Calculated properties

Calculations on tetragonal MoPd3 intermetallic (space group I4/mmm) with r2SCAN meta-GGA yield a mean Bader basin volume (Mo) of 13.6 Å³ and a mean Bader basin volume (Pd) of 15.2 Å³.
With r2SCAN meta-GGA, we obtain for AcAgO2 (space group P63/mmc) a shear modulus of 20.4 GPa, a Young's modulus of 57.0 GPa, a Poisson ratio of 0.39, a density of 7.18 g/cm³, a hydrostatic bulk modulus of 90.0 GPa and a universal anisotropy index of 5.3.
Calculations on trigonal lithium vanadium molybdenum fluoride (LiVMoF6) (space group P-31c) with r²SCAN+SOC yield an orbital moments (spins along c, V) of -0.025 μB, an orbital moments (spins along c, Mo) of -0.071 μB, an orbital moments (spins along [1 −1 0], V) of -0.024 μB and an orbital moments (spins along [1 −1 0], Mo) of -0.070 μB.
In the lab, CsPO3 (P21/c) shows a formation enthalpy of -1241 kJ/mol (298.15 K, National Bureau of Standards evaluation). With r2SCAN meta-GGA, we obtain for monoclinic CsPO3 (space group P21/c) a formation energy of -2.45 eV/atom.